hybrid DFT (HSE06) predicts that zircon (ZrSiO4) has a calculated largest gap near E_F of 6.490 eV and a calculated HOMO-LUMO energy gap ΔE_HL of 6.490 eV. Measurements on it find a band gap of 7.1 eV (estimate from synchrotron-excited luminescence spectra). HISS predicts that C5Si4Ti in Cm has a calculated largest gap near E_F of 2.677 eV and a calculated HOMO-LUMO energy gap ΔE_HL of 2.677 eV. DFT-LDA predicts that a neutral Mg vacancy in CaMg2S3 in Immm (30-atom cell) (remark: doubtful: the moment doesn't fit the electron count, so bands are partly filled on this k-mesh) has a calculated largest gap near E_F of 2.901 eV and a calculated HOMO-LUMO energy gap ΔE_HL of 0.000 eV. DSH gives an As-on-N substitution (site 1 of 3) in InN6Sc3Y2 in C2 (1 in 18) a calculated largest gap near E_F of 1.510 eV and a calculated HOMO-LUMO energy gap ΔE_HL of 1.510 eV.